First-principles data

According to DFT (r2SCAN), Ge4 N8 Si1 Sn1 in R3m, rhombohedral has an orientationally averaged effective hole mass (harmonic average) of 0.731 m0.

According to DFT (PBEsol), β-quartz GeO2 in P6_222, hexagonal has a lattice parameter a of 5.381 Å.

According to DFT (PBE), Mn2 Te4 Zn1 in Fd-3m, cubic (+1.6% biaxial strain in the (110) plane) has a crystal density of 5.900 g/cc, a mean nearest-neighbour (NN) spacing of 2.713 Å, a minimum first-shell coordination distance d_min of Mn of 2.781 Å, a longest Mn–neighbour distance in the first coordination sphere of 2.804 Å and a strain along the (110) plane normal of -1.449 %.

According to DFT (r2SCAN), Pt3PdGe4 in Pm (-2% uniaxial strain along [010]) has a mean atomic volume of 16.3 A^3/atom.

According to DFT (PBE), Hf1 Mo1 O5 in Pm, monoclinic (+1.5% uniaxial strain along [100]) has an orientationally averaged effective hole mass (harmonic average) of 2.015 m0, a strain-induced change in total energy of 0.929 meV/atom and an axial stress under uniaxial loading (tensile positive) of 1.566 GPa.

At the DFT (r2SCAN) level, Cu3 In1 O2 in Pmma, orthorhombic (at 8 GPa) shows a longest In–neighbour distance in the first coordination sphere of 2.288 Å and a ΔV/V0 of -15.93 %.

According to DFT (PBEsol), As1 Cu1 K2 in Cmcm, orthorhombic (at 3 GPa) (remark: doubtful) has an orientationally averaged effective hole mass (harmonic average) of 2.430 m0.

According to DFT (PBEsol), Bi2 Ni3 Sn2 in Cm, monoclinic has a minimum first-shell coordination distance d_min of Ni of 2.511 Å and a longest Ni–neighbour distance in the first coordination sphere of 2.886 Å.

According to PET-OMat-S+D3(BJ) (machine-learned potential), Mg2 S3 Se1 Zn2 in Amm2, orthorhombic has a mean atomic volume of 21.7 A^3/atom.

According to DFT (LDA), Ba2 Fe1 O6 Ta1 in P4/mmm, tetragonal (+3% shear strain between [001] and [110]) has a mean nearest-neighbour (NN) spacing of 2.116 Å, a minimum first-shell coordination distance d_min of Ba of 2.673 Å and a longest Ba–neighbour distance in the first coordination sphere of 2.991 Å.

According to DFT (PBE), Ge3Sc2Se3Te3 in C2/m (at 0.5 GPa) has a lattice parameter a of 12.73 Å, a b of 5.767 Å, a lattice constant c of 8.116 Å, a crystal density of 5.388 g/cc, a mean nearest-neighbour (NN) spacing of 2.781 Å and a minimum first-shell coordination distance d_min of Te of 2.850 Å.

According to PBE+D3(BJ), Cu2 I1 P1 in P-6m2, hexagonal has a density of electronic states g(E) within roughly 0.4 eV on either side of the Fermi level of 0.388 states/eV per atom.

According to DFT (r2SCAN), Nb3Cr2N5 in C2/m has a density of electronic states g(E) within roughly 0.2 eV on either side of the Fermi level of 0.382 states/eV per atom, a degree of spin polarisation around EF of 15.54 % and a largest local spin magnetic moment μ_spin of 2.824 μB.

According to DFT (LDA), Mn1 P1 Se3 in R-3, rhombohedral has a largest local spin magnetic moment μ_spin of 3.744 μB. As measured, it has an ordered moment of 4.666 μB (layered rhombohedral, powder, for Mn, 15 K, neutron magnetic PDF).

According to DFT (LDA), WNbSi4 in C2/m has a calculated band gap of 0.00 eV.

According to PET-OMAD-S (machine-learned potential), K2NiF4-type Ba2PbO4 (+5.4% shear strain between [001] and [110]) (remark: without LO-TO splitting) has a top zone-centre optical mode of 547 cm-1.

At the DFT (LDA) level, Mg1 Pb1 S1 Se1 in R3m, rhombohedral shows a frequency of the lowest Γ-point optical mode (negative values denote imaginary frequencies) of 81.19 cm-1.

According to PET-OMat-S (machine-learned potential), Cd1 Cu2 Mg1 O4 in Pm, monoclinic has a mean atomic volume of 12.8 A^3/atom.

At the PET-MAD-S 1.6 (machine-learned potential) level, Cd4 K1 La1 in F-43m, cubic shows a frequency of the lowest Γ-point optical mode (negative values denote imaginary frequencies) of 65.97 cm-1.

According to DFT (PBE), Al3 As4 In1 in P-43m, cubic has a lattice parameter a of 5.839 Å, a crystal density of 4.132 g/cc, a mean nearest-neighbour (NN) spacing of 2.512 Å, a minimum first-shell coordination distance d_min of In of 2.637 Å and a longest In–neighbour distance in the first coordination sphere of 2.637 Å.

According to DFT (PBEsol), N5 Nb3 V2 in Amm2, orthorhombic (-1% biaxial strain in the (100) plane) has a mean atomic volume of 9.6 A^3/atom.

According to GFN1-xTB (tight binding), C5 Si4 Sn1 in R3m, rhombohedral has a mean atomic volume of 11.7 A^3/atom.

At the PBE0@PBE level, Ge1 O8 Si2 Zr1 in C2, monoclinic shows a calculated band gap of 7.27 eV.

At the hybrid DFT (HSE06) level, Ge1 O8 Si3 in P3m1, trigonal shows a calculated band gap of 6.59 eV.